Simulation summary

| Formula | Symmetry | System | Functional | Remark | Result | expt. |
|---|---|---|---|---|---|---|
| CrVCN | P4/mmm, no. 123 | using the CrTiCN cell parameters | DFT-PBE | - | magnetic moment 0.32 μB/atom | - |
| rock-salt VN | - | - | DFT-PBE | - | volume 8.8 Å³/atom | volume = 8.82 Å³/atom (293 K, diffraction) |
| Pr2CN2O2 | P-3m1 | +1.5% uniaxial strain along [11-20] | SevenNet-0 (machine-learned potential) | - | energy relative to the unstrained cell 1.128 meV/atom; uniaxial stress, positive in tension 1.477 GPa | - |
| tetragonal PbTiO3 | - | - | DFT-PBE | doubtful: it relaxed to a cell whose proportions differ from the given one's by over 8% | volume 14.1 Å³/atom | volume = 12.67 Å³/atom (158 K, diffraction) |